vdW-DF2 run on CaAg3Si2 (No. 65) finished: heat of formation = 0.06 eV/atom
HSE06 run on Y2NiPtC (No. 123) finished: C33 = 310.6 GPa, C44 = 36.79 GPa, Poisson's ratio (Voigt–Reuss–Hill average) = 0.298, isotropic aggregate V_P = 4.945 km/s, aggregate shear-wave velocity V_S = 2.651 km/s, Debye temperature Θ_D from the average sound velocity = 338.8 K
MACE-MPA-0 (machine-learned potential) run on ScAgO (No. 129) finished: heat of formation = -2.02 eV/atom
GGA-PBEsol run on Ag5F4Br (I4/m) finished: mean atomic volume = 15.7 Å^3/atom
WC run on SnSiGe2 (Fmm2) finished: DOS within ~0.2 eV of E_F = 0.047 states/eV per atom
GGA-PBEsol run on Ni2CuAl (P4/mmm) finished: heat of formation = -0.42 eV/atom [lab value: Ni2CuAl (alloy, Pm-3m): formation enthalpy -155.6 kJ/mol (high-temperature direct reaction calorimetry)]
HSE06 run on HfSi2GeO8 (No. 65) finished: calculated direct band gap = 5.114 eV
PET-MAD-S 1.6 (machine-learned potential) run on Ga4AlP3Sb2 (No. 160) finished: shear modulus (VRH average) = 38.92 GPa, polycrystalline Young's modulus (Hill) = 97.32 GPa, C11 = 120.2 GPa, C12 = 37.67 GPa, C13 = 33.00 GPa, C33 = 137.5 GPa
GLLB-SC run on OsRuFe2P8 (No. 12), under uniaxial strain of -1% in the [001] direction finished: calculated bandgap energy = 0.57 eV
GGA-PBEsol run on CdY2O4 (No. 63) (remark: doubtful) finished: hole eff. mass (directional harmonic avg.) = 1.487 m₀
PET-MAD-S 1.6 (machine-learned potential) run on Mg2Zn3STe4 (No. 160) finished: lowest zone-centre optic mode frequency (negative when imaginary) = 24.50 cm-1
GGA-PBEsol run on In3GaPSb3 (No. 160), pressurized to 1.5 GPa finished: lowest zone-centre optic mode frequency (negative when imaginary) = 25.89 cm-1